Calculated properties

Crystal  Space group  Case  experimental value  Theory  Result
α-lithium oxide  -  +2% equibiaxial strain in (111)  unstrained Li2O (Fm-3m): density 2.01 g/cm³ (288 to 293 K); unstrained Li2O (anti-fluorite, Fm-3m): a = 4.611 Å (298 K)  r2SCAN  lattice constant a 4.609 Å; density 2.029 g/cm³; mean distance to the nearest neighbour 1.965 Å; shortest distance from O to its first shell of neighbours 1.965 Å; longest distance from O to its first shell of neighbours 2.006 Å; strain normal to the (111) plane -1.081 %
Ni4MgGe  P-6m2  at a pressure of 15 GPa  -  PBEsol  lattice constant a 3.948 Å; lattice constant c 4.832 Å; density 8.443 g/cm³; mean distance to the nearest neighbour 2.317 Å; shortest distance from Mg to its first shell of neighbours 2.280 Å; longest distance from Mg to its first shell of neighbours 2.586 Å
Cs2YAsSe  P-6m2  +0.8% uniaxial strain along [11-20]  -  PBEsol  lattice constant a 4.711 Å; lattice constant c 11.00 Å; density 3.964 g/cm³; mean distance to the nearest neighbour 3.111 Å; shortest distance from As to its first shell of neighbours 2.729 Å; longest distance from As to its first shell of neighbours 2.731 Å
Sc6InN7  R-3m  -1.5% equibiaxial strain in (0001)  -  PBEsol  lattice constant a 3.140 Å; lattice constant c 54.75 Å; density 5.142 g/cm³; mean distance to the nearest neighbour 2.225 Å; shortest distance from N to its first shell of neighbours 2.204 Å; longest distance from N to its first shell of neighbours 2.283 Å
TaMo2ReS8  Pmm2  -  -  PBE+D3(BJ)  lattice constant a 3.164 Å; lattice constant b 12.11 Å; lattice constant c 5.479 Å; density 6.454 g/cm³; mean distance to the nearest neighbour 2.400 Å; shortest distance from S to its first shell of neighbours 2.391 Å
Si6C5Ge  Cm  -0.5% biaxial strain in the (001) plane  -  PBE  lattice constant a 16.95 Å; lattice constant b 3.149 Å; lattice constant c 5.317 Å; density 3.525 g/cm³; mean distance to the nearest neighbour 1.929 Å; shortest distance from C to its first shell of neighbours 1.855 Å
TaVC2  R-3m  -  -  PBE  lattice constant a 3.078 Å; lattice constant c 14.88 Å; density 10.44 g/cm³; mean distance to the nearest neighbour 2.150 Å
YSc2N3  P-3m1  -4.5% equibiaxial strain in (0001)  -  PBEsol  lattice constant a 3.110 Å; lattice constant c 8.151 Å; density 5.371 g/cm³; mean distance to the nearest neighbour 2.234 Å; shortest distance from Sc to its first shell of neighbours 2.216 Å; longest distance from Sc to its first shell of neighbours 2.217 Å
fcc silver  -  -  a = 4.09 Å (fcc), density 10524 kg/m³ (293 K)  PBE  lattice constant a 4.147 Å; density 10.04 g/cm³; mean distance to the nearest neighbour 2.933 Å
Zr6GaSn  P-6m2  -  -  PBE  lattice constant a 6.225 Å; lattice constant c 5.131 Å; density 7.096 g/cm³; mean distance to the nearest neighbour 3.075 Å; shortest distance from Ga to its first shell of neighbours 3.111 Å; longest distance from Ga to its first shell of neighbours 3.112 Å
MnFe7  Cmmm  +1% biaxial strain in the (010) plane  -  PBEsol  lattice constant a 2.805 Å; lattice constant b 3.898 Å; lattice constant c 15.98 Å; density 8.475 g/cm³; mean distance to the nearest neighbour 2.401 Å; shortest distance from Mn to its first shell of neighbours 2.401 Å
YSc3O6  R3  +1.6% [0001] uniaxial strain  -  PBEsol  lattice constant a 5.467 Å; lattice constant c 14.68 Å; density 4.193 g/cm³; mean distance to the nearest neighbour 2.099 Å; shortest distance from Y to its first shell of neighbours 2.179 Å; longest distance from Y to its first shell of neighbours 2.414 Å
ZrWC  P3m1  -1.5% equibiaxial strain in (11-20)  -  r2SCAN  lattice constant a 3.113 Å; lattice constant c 4.993 Å; density 11.23 g/cm³; mean distance to the nearest neighbour 2.169 Å; shortest distance from W to its first shell of neighbours 2.127 Å; longest distance from W to its first shell of neighbours 2.151 Å
Pt2Pd2GeSi3  Pm  -  -  PBEsol  lattice constant a 5.619 Å; lattice constant b 3.561 Å; lattice constant c 6.041 Å; density 10.44 g/cm³; mean distance to the nearest neighbour 2.441 Å; β of the conventional cell 90.03 °
IGZO  R3m  +2.4% [11-20] uniaxial strain  InGaZnO4 (amorphous): density 5.9 g/cm³ (film, X-ray reflectivity)  PBE  lattice constant a 3.357 Å; lattice constant c 25.97 Å; density 6.071 g/cm³; mean distance to the nearest neighbour 2.009 Å; shortest distance from In to its first shell of neighbours 2.201 Å; longest distance from In to its first shell of neighbours 2.241 Å
AuZnP3  C2/m  -3% [100] uniaxial strain  -  PBEsol  lattice constant a 5.788 Å; lattice constant b 14.77 Å; lattice constant c 4.620 Å; density 6.657 g/cm³; mean distance to the nearest neighbour 2.264 Å; shortest distance from Au to its first shell of neighbours 2.332 Å
PtNiGeSi  P21/m  -2.25% equibiaxial strain in (100)  -  PBE  lattice constant a 5.631 Å; lattice constant b 3.472 Å; lattice constant c 5.860 Å; density 10.28 g/cm³; mean distance to the nearest neighbour 2.352 Å; shortest distance from Si to its first shell of neighbours 2.281 Å
YV8Ni4  I4/mmm  -  -  PBE  lattice constant a 8.585 Å; lattice constant c 4.899 Å
scandium niobate  Cmc21  -  -  PBE  lattice constant a 3.698 Å; lattice constant b 16.15 Å; lattice constant c 5.249 Å; density 4.277 g/cm³; mean distance to the nearest neighbour 1.943 Å
Ag2PbSnTe4  I-4  +1.6% equibiaxial strain in (001)  -  PBEsol  lattice constant a 6.617 Å; lattice constant c 13.10 Å; density 6.089 g/cm³; mean distance to the nearest neighbour 2.805 Å; shortest distance from Te to its first shell of neighbours 2.747 Å; longest distance from Te to its first shell of neighbours 3.111 Å
pyrochlore Y2Mn2O7  -  -  a = 9.902 Å (pyrochlore, 300 K, powder diffraction)  PBEsol  lattice constant a 9.856 Å; density 5.546 g/cm³; mean distance to the nearest neighbour 1.967 Å; shortest distance from O to its first shell of neighbours 1.905 Å; longest distance from O to its first shell of neighbours 2.134 Å
wurtzite cadmium sulfide  -  +1% equibiaxial strain in (0001)  unstrained CdS (P63mc): a = 5.83 Å; unstrained CdS (hexagonal, P63mc): density 4.826 g/cm³ (single crystal, 298 K)  PBEsol  lattice constant a 4.171 Å; lattice constant c 6.657 Å; density 4.784 g/cm³; mean distance to the nearest neighbour 2.535 Å; shortest distance from Cd to its first shell of neighbours 2.535 Å; longest distance from Cd to its first shell of neighbours 2.536 Å
CaZn4Cu  Cmmm  -  -  PBEsol  lattice constant a 5.267 Å; lattice constant b 8.976 Å; lattice constant c 4.137 Å; density 6.200 g/cm³; mean distance to the nearest neighbour 2.616 Å; shortest distance from Ca to its first shell of neighbours 2.994 Å
GaAlN2  P3m1  +2.25% biaxial strain in the (0001) plane  -  PBE  lattice constant a 3.243 Å; lattice constant c 5.088 Å; density 4.469 g/cm³; mean distance to the nearest neighbour 1.939 Å; shortest distance from Ga to its first shell of neighbours 1.978 Å; longest distance from Ga to its first shell of neighbours 1.989 Å